DFT results

When VTiCrN₃ (#156) is calculated with PET-OMat-S (machine-learned potential) (remark: without LO-TO splitting), the highest zone-center phonon frequency is 586 cm⁻¹.

When SnTiPb₂O₆ (#123) is calculated with GGA-PBE (remark: without LO-TO splitting), the highest zone-center phonon frequency is 702 cm⁻¹.

We ran GGA-PBE on SiSn (C2/c) (+1% biaxial strain in the (001) plane, other dimensions held) (remark: without LO-TO splitting) and found that its highest zone-center phonon frequency is 445 cm⁻¹.

We ran LDA on Cd2STe (P3m1) (+2% biaxial strain in the (0001) plane) (remark: without LO-TO splitting) and found that its highest zone-center phonon frequency is 261 cm⁻¹.

We ran MACE-MPA-0 (machine-learned potential) on Al₂LuLaO₆ (#164) (remark: without LO-TO splitting) and found that its highest zone-center phonon frequency is 831 cm⁻¹.

When HfSiC₂ (#156) is calculated with r²SCAN (remark: without LO-TO splitting), the highest zone-center phonon frequency is 831 cm⁻¹.

We ran r²SCAN on K₃ClI₂ (#164) ((11-20) in-plane biaxial strain of -2.4%) (remark: without LO-TO splitting) and found that its highest zone-center phonon frequency is 161 cm⁻¹.

We ran GGA-PBEsol on ordered In₀.₅Ga₀.₅As₀.₅Sb₀.₅ (#25) (+1.5% biaxial strain parallel to (001), zero out-of-plane strain) (remark: without LO-TO splitting) and found that its highest zone-center phonon frequency is 218 cm⁻¹.

When rutile GeO₂ (#136) (external pressure of 2.5 GPa) is calculated with GGA-PBEsol (remark: without LO-TO splitting), the highest zone-center phonon frequency is 831 cm⁻¹. In the lab, GeO2 (rutile, P42/mnm) at ambient pressure shows a highest zone-centre phonon of 870 cm⁻¹ (single crystal, B2g, Raman).

We ran PET-OMAD-S (machine-learned potential) on a sheet of InCl3 (on the lattice of InBr3) (remark: without LO-TO splitting) and found that its highest zone-center phonon frequency is 269 cm⁻¹.

We ran r²SCAN on B11 AgZr (remark: without LO-TO splitting) and found that its highest zone-center phonon frequency is 211 cm⁻¹.

When ferroelectric LiNbO3 (R3c) (-1% uniaxial strain along [11-20]) is calculated with GGA-PBE (remark: without LO-TO splitting), the highest zone-center phonon frequency is 860 cm⁻¹. Experiment gives unstrained LiNbO3 (R-3) a highest zone-centre phonon of 738 cm⁻¹ (powder, Raman scattering).

We ran PET-OMat-S (machine-learned potential) on ordered Ga₀.₆Al₀.₄As₀.₈Sb₀.₂ (#160) (remark: without LO-TO splitting) and found that its highest zone-center phonon frequency is 350 cm⁻¹.

When TiLi₂F₆ (#136) ((001) in-plane biaxial strain of -3%) is calculated with PET-MAD-S 1.6 (machine-learned potential) (remark: without LO-TO splitting), the highest zone-center phonon frequency is 706 cm⁻¹.

When TiCoAgAl (P4mm) is calculated with EAM (force field) (remark: doubtful: it relaxed to a cell whose proportions differ from the given one's by over 8%; without LO-TO splitting), the highest zone-center phonon frequency is 277 cm⁻¹.

We ran PET-OMat-S (machine-learned potential) on Al₄PN₂Sb (#25) (remark: without LO-TO splitting) and found that its highest zone-center phonon frequency is 570 cm⁻¹.

We ran PET-OMat-S (machine-learned potential) on ordered SnS₁.₂₅Te₀.₇₅ (#8) (remark: without LO-TO splitting) and found that its highest zone-center phonon frequency is 274 cm⁻¹.

When CuPt-ordered Ga₀.₅Al₀.₅As (under uniaxial strain of -1.5% in the [0001] direction) is calculated with CHGNet 0.3.0 (machine-learned potential) (remark: without LO-TO splitting), the highest zone-center phonon frequency is 187 cm⁻¹.

We ran GGA-PBEsol on SnHfO₄ (#65) ((001) in-plane biaxial strain of -1.5%) (remark: without LO-TO splitting) and found that its highest zone-center phonon frequency is 788 cm⁻¹.

We ran rVV10 on 3R-WSe₂ (remark: without LO-TO splitting) and found that its highest zone-center phonon frequency is 287 cm⁻¹. Experiment gives WSe2 (P63/mmc) a highest zone-centre phonon of 310 cm⁻¹ (resonant Raman scattering).

When ordered ZnSe₀.₅Te₀.₅ (#156) is calculated with LDA (remark: without LO-TO splitting), the highest zone-center phonon frequency is 222 cm⁻¹.

We ran GGA-PBEsol on SiGe (Ama2) (-1.6% uniaxial strain along [100]) (remark: without LO-TO splitting) and found that its highest zone-center phonon frequency is 477 cm⁻¹. As measured, Si0.5Ge0.5 (diamond-type random alloy, Fd-3m) has a highest zone-centre phonon of 490 cm⁻¹ (film, 300 K, Raman scattering).

We ran GGA-PBE on rutile TiO₂ (#136) (remark: without LO-TO splitting) and found that its highest zone-center phonon frequency is 769 cm⁻¹. In experiments on it, the highest zone-centre phonon is 24.78 THz (rutile, B2g mode, Raman scattering).

We ran RPBE on zinc-blende GaSb (F-43m) (remark: without LO-TO splitting) and found that its highest zone-center phonon frequency is 206 cm⁻¹. In experiments on GaSb (F-43m), the highest zone-centre phonon is 225.6 cm⁻¹ (zinc blende, Raman scattering).

When Nb₄TiCN₄ (#12) is calculated with PET-OMat-S (machine-learned potential) (remark: without LO-TO splitting), the highest zone-center phonon frequency is 706 cm⁻¹.

When diamond-cubic Ge (Fd-3m) is calculated with GFN1-xTB (tight binding) (remark: without LO-TO splitting), the highest zone-center phonon frequency is 228 cm⁻¹. Measurements on it find a highest zone-centre phonon of 300.7 cm⁻¹ (diamond, single crystal, 298 K, Raman scattering).

When AlIn₂P₂Sb (#119) ((001) in-plane biaxial strain of +0.75%) is calculated with r²SCAN (remark: without LO-TO splitting), the highest zone-center phonon frequency is 373 cm⁻¹.

When MoAl2 (P4/mmm) (+1.5% biaxial strain in the (001) plane, other dimensions held) is calculated with GGA-PBE (remark: without LO-TO splitting), the highest zone-center phonon frequency is 347 cm⁻¹.

We ran PET-OMAD-S (machine-learned potential) on B₂NP (#160) (+1.5% biaxial strain parallel to (0001), zero out-of-plane strain) (remark: without LO-TO splitting) and found that its highest zone-center phonon frequency is 978 cm⁻¹.

When ordered Mg₀.₂₅Hg₀.₇₅O (#6) is calculated with GGA-PBEsol (remark: without LO-TO splitting), the highest zone-center phonon frequency is 523 cm⁻¹.

When Sc4YAlN6 (C2/m) is calculated with SevenNet-l3i5 (machine-learned potential) (remark: without LO-TO splitting), the highest zone-center phonon frequency is 677 cm⁻¹.

We ran LDA on PbFCl (#216) (remark: without LO-TO splitting) and found that its highest zone-center phonon frequency is 211 cm⁻¹.